Simulation summary

Task: estimate the DFT-LDA result for Cd3HgTe4 in R3m (remark: doubtful: the gap is so narrow that the bands may be crossed or inverted).
Answer: calculated smallest direct gap 0.116 eV
In the lab, Cd0.75Hg0.25Te (alloy, F-43m) shows an optical gap of 1.15 eV (film, electrodeposited as x = 0.72, annealed at 300 C with Hg loss, optical absorption).

Task: estimate the TASK result for AlN in F-43m (+2.25% shear strain between [110] and [001]).
Answer: calculated smallest direct gap 5.676 eV
In experiments on AlN (F-43m), the smallest direct gap is 5.93 eV (film, spectroscopic ellipsometry).